DFT results

Formula	Space group	Functional	Theoretical band gap Eg [eV]	experiment
Ni3CdO4	Pm-3n, no. 223	HSE06 hybrid DFT	1.79	-
PtLi2S3	C2/m, no. 12	evGW0	2.38	-
InHgPbF7	Cm, no. 8	HSE06 hybrid DFT	4.65	-
Ag2Lu2CaS5	R3m, no. 160	HSE06 hybrid DFT	2.44	-
Mn2Gd2C3	C2/m, no. 12	r2SCAN meta-GGA	0.00	-
Cu3BrCl2	P3m1	HSE06 hybrid DFT	2.29	-
TlCrOF2	P4/mmm	r2SCAN meta-GGA	0.59	-
Co10YLa	P6/mmm, no. 191	r2SCAN meta-GGA	0.00	-
double perovskite TaInBa2O6	-	GW (G0W0 from r2SCAN)	6.38	-
Ba2AsBr	R-3m, no. 166	r2SCAN+rVV10	1.34	-
CdIr4NaGe4	P4/mmm, no. 123	r2SCAN meta-GGA	0.00	-
NbHf2O6Br	Pm, no. 6	HSE06 hybrid DFT	1.87	-
HgK2IBr3	P21, no. 4	r2SCAN+rVV10	2.69	-
chalcopyrite ZnSiP2	I-42d	DD-RSH-CAM with spin-orbit coupling	2.00	band gap = 2.17 eV (chalcopyrite)
PdFeTeO6	P312, no. 149	r2SCAN+U	0.90	-
Cd2BaP2	P-3m1, no. 164	HSE06 hybrid DFT	1.48	band gap = 1.51 eV (extrapolated with Varshni's formula, for 0 K, by photoluminescence)
TaMnN2	Cmcm, no. 63	r2SCAN meta-GGA	0.00	-
Ti2O7S	C2/m, no. 12	HSE06 hybrid DFT	4.84	-
AlBeSc	Cmcm, no. 63	GGA-PBE	0.00	-
PdK4P2Cl2	Ima2, no. 46	HSE06 hybrid DFT	2.06	-
Ni5Sb2	C2/m, no. 12	r2SCAN meta-GGA	0.00	-
AuKI3	C2/m, no. 12	HSE06 hybrid DFT	1.02	-
LaAlGeI2	R3m	HSE06 hybrid DFT	1.66	-
4H-CdI2	-	HSE06 hybrid DFT	3.12	band gap = 3.2 eV (an indirect gap, at an unstated temperature, by optical absorption, on a single crystal)
Mg5Pb2Se7	C2/m, no. 12	HSE06 hybrid DFT	2.36	-
SnFe2Nb2Te	I-42d, no. 122	HSE06 hybrid DFT	1.34	-
Y2Li3AsP2	R3m, no. 160	r2SCANh	0.39	-
hexagonal antiperovskite Ba3SbN	P63/mmc, no. 194	HSE06 with spin-orbit coupling	1.35	-
AlRb2S2I	C2/m, no. 12	HSEsol	4.21	-
V5CdRb4O15Cl	P4, no. 75	DD-r2SCANH with spin-orbit coupling	5.05	-
CuCs2SbBr6	Fm-3m, no. 225	HSEsol	1.11	-
AlCrVTi	F-43m, no. 216	r2SCAN+rVV10	0.67	-